Computed values

- ZnBe4Se5 (space group R3m, rhombohedral): HSE06 hybrid DFT calculated minimum direct energy gap 4.01 eV
- Ag3BeTeI3 (space group R3m, rhombohedral): r2SCAN meta-GGA formation enthalpy -0.3 eV atom⁻¹
- Cu2FeGaTe4 (space group P-4m2, tetragonal): r2SCAN+rVV10 energy relative to the most stable decomposition products 66 meV/atom
- CuInSnTe4 (space group I-4, tetragonal): r2SCAN with spin-orbit coupling proportion of conduction band edge spin polarization along one axis, r2SCAN meta-GGA 50 %, CBM spin splitting (r2SCAN) 2 meV, valence-band-edge spin splitting calculated with r²SCAN 5 meV, split-off energy Δ_0 at the VBM in r²SCAN 0.615 eV, CBM Rashba splitting parameter calculated with r²SCAN 0.10 eV Å
- Y2MgTlPb2 (space group Immm, orthorhombic), ISPIN = 1: r2SCAN meta-GGA formation enthalpy -0.5 eV atom⁻¹
- α-beryllium diiodide (space group Ibam, orthorhombic): r2SCAN+rVV10 hole effective mass in the heaviest direction 2.40 mₑ, splitting between the top two valence bands at the VBM 0.47 eV, smallest splitting between the lowest and next conduction bands near the conduction band minimum 0.42 eV, minimum splitting between the top two valence bands near the VBM 0.00 eV, energy of the lowest opposite-spin conduction state above the conduction band minimum 0.00 eV, splitting between the spin-up and spin-down valence band maxima 0.00 eV
- AlB2-type CaGa2: r2SCAN meta-GGA magnetic moment per atom 0.0 μB/atom
- rubidium tetrachlorocuprate(II) (space group Cmce, orthorhombic): optB86b-vdW average volume per atom 28 Å³ per atom [lab value: volume = 28.70 Å³/atom (diffraction)]
- ordered K0.25Na0.75H (space group Pm-3m, cubic): rev-vdW-DF2 magnetic moment per atom 0.0 μB/atom
- ZrVO3(PO4) (space group Pca21): r2SCAN, of the electrons alone, at long wavelengths refractive index (RI) 1.812, birefringence 0.010
- KAlMo2O8 (space group P-3m1): evGW0 calculated band gap 7.2 eV
- MgAlGe (space group P4/nmm, tetragonal): r2SCAN meta-GGA width of the energy window where the principal components of Re ε differ in sign 0.00 eV, chroma C* 17, L* 73, color coordinate a* 8, b* (yellowness/blueness) -16, lowest plasma energy E_p over electric-field directions 5.01 eV
- NaCd2SbTe (space group P-3m1, trigonal), temperature: 600: self-consistent phonons (a learned potential corrected by r2SCAN, on DFT's structure as the potential relaxed it when warm) minimum T with no imaginary phonon modes (SCPH + r²SCAN-corrected MLIP) 0.0 K
- BaZnPF (space group P4/nmm, tetragonal), element: Zn: PBEsol, harmonic lowest zone-centre optic phonon wavenumber calculated with PBEsol (negative when imaginary) 75 cm⁻¹, highest Γ-point phonon frequency without LO-TO splitting (PBEsol) 317 cm⁻¹, lowest phonon frequency at cell-doubling q-points (PBEsol, negative if imaginary) 44 cm⁻¹, PBEsol frequency of the most unstable phonon mode (negative, or 0 if no mode is unstable) 0 cm⁻¹, maximum phonon frequency (PBEsol) 365 cm⁻¹, ⟨ω_ph⟩ from PBEsol 175 cm⁻¹
- Cs2Rb3AgSb2 (space group R3m, rhombohedral): r2SCAN+rVV10 density 4.34 g/cc, energy relative to the most stable decomposition products -1 meV/atom, cohesive energy 2.14 eV atom⁻¹
- NaZnP (space group P4/nmm, tetragonal): r2SCAN+rVV10 with independent particles and HSE06's gap ε_∞ (IPA) 7.82, difference in optical absorption threshold between polarizations 0.49 eV, abs. coeff. (589 nm) 0.01 per μm
- Zr2CoP (space group Pmmn, orthorhombic): r2SCAN meta-GGA magnetic moment per atom 0.0 μB/atom
- Zn2OF2 (space group R3m, rhombohedral): HSE06 hybrid DFT calculated minimum direct energy gap 1.64 eV
- Li3Sc(BO3)2 (space group P312, trigonal): r2SCAN meta-GGA average volume per atom 10 Å³ per atom [lab value: Li3Sc(BO3)2 (P21/c): volume = 9.69 Å³/atom (293 K, diffraction)]
- PBr3 (space group R-3): r2SCAN+D4 density 3.30 g/cc [lab value: PBr3 (Pnma): density = 3.47 g/cm³ (from unit cell)]
- BaRh2Ga2 (space group I4/mmm, tetragonal): r2SCAN+rVV10 formation enthalpy -0.7 eV atom⁻¹
- Sm3SbO7 (space group Cmcm): r2SCAN meta-GGA formation enthalpy -3.2 eV atom⁻¹
- orthorhombic hydrogen chloride: time-dependent LDA main EELS peak energy (TDDFT) 21.0 eV
- BaYCuS3 (space group Cmcm, orthorhombic): r2SCAN+rVV10 density 4.69 g/cc, energy relative to the most stable decomposition products -62 meV/atom, cohesive energy 5.33 eV atom⁻¹
- ThPo (space group P-6m2, hexagonal): DFT (PBEsol) density 11.38 g/cc, D(E_F) 0.52 per eV per atom
- Cu2S (space group Cmcm): HSE06 hybrid DFT magnetic moment per atom 0.0 μB/atom
- Ta2Be3B (space group Pmm2, orthorhombic): r2SCAN meta-GGA average volume per atom 11 Å³ per atom
- Na13Ac3C2P2 (space group P4/mmm, tetragonal): r2SCAN meta-GGA magnetic moment per atom 0.0 μB/atom
- OsIr3PtBe3 (space group P4mm, tetragonal): DFT (PBEsol) magnetic moment per atom 0.0 μB/atom
- InGa2Se3 (space group Cm, monoclinic), start: r²SCAN: G0W0@r2SCAN minimum direct G0W0 band gap (r2SCAN starting point) 1.82 eV, direct QP gap minus fundamental QP gap (G_0W_0 from r2SCAN) 0.00 eV
- zinc(II) bromide (space group I-42d, tetragonal): r2SCAN meta-GGA calculated band gap 3.9 eV
- MS2-lithium monoboride: r2SCAN+rVV10 density 1.33 g/cc, energy relative to the most stable decomposition products 45 meV/atom, cohesive energy 4.15 eV atom⁻¹, D(E_F) 0.14 per eV per atom